First-principles data

Heusler LiPd₂Ge (#225), (110) surface, 4.2 Å slab by DFT (LDA) -> theoretical energy gap 0.00 eV; vs expt.: bulk LiPd2Ge (Fm-3m): band gap 0 eV (a metal, no gap)
MgPb₄Se₃Te₂ (#8) by HSE06@PBE -> theoretical energy gap 1.23 eV
YInAl2N4 (R3m), (11-20) surface, 7.8 Å film by DFT-PBEsol -> theoretical energy gap 0.82 eV
In₂GaPAs₂ (#156), (112̄0) surface, 8.4 Å slab by DFT-PBE -> theoretical energy gap 1.01 eV
Y₂TaNbO₈ (#2) by HSE06@PBE -> theoretical energy gap 4.35 eV
HfSSe (#12), atomically thin sheet, layer count 1 by optB88-vdW (remark: doubtful: the k-points may have missed a band edge, or a crossing of bands) -> theoretical energy gap 0.92 eV
AlGa₂N₃ (#44), (100) surface, 6.3 Å slab by DFT-PBE -> theoretical energy gap 1.96 eV; vs expt.: AlGa2N3 (alloy, P63mc): band gap 4.09 eV (film, photoluminescence peak)
Ga₂TeSe, atomically thin sheet by DFT-HSE06 -> theoretical energy gap 2.11 eV
hexagonal MoP, (112̄0) surface, 4.9 Å slab by optB88-vdW -> theoretical energy gap 0.00 eV; vs expt.: bulk MoP (P-6m2): band gap 0 eV (a metal, no gap)
AlInN₂ (#115) by vdW-DF-C09 -> theoretical energy gap 1.18 eV; vs expt.: Al0.5In0.5N (alloy, wurtzite, P63mc): optical gap 2.56 eV (film, sputtered on sapphire, degenerate n-type 10^20-10^21 cm-3, Burstein-Moss shifted)
Ta2AsPO10 (C2) by DFT-r2SCAN -> theoretical energy gap 4.16 eV
In₆Se₃Te₂S, atomically thin sheet by HSE06@PBE -> theoretical energy gap 2.33 eV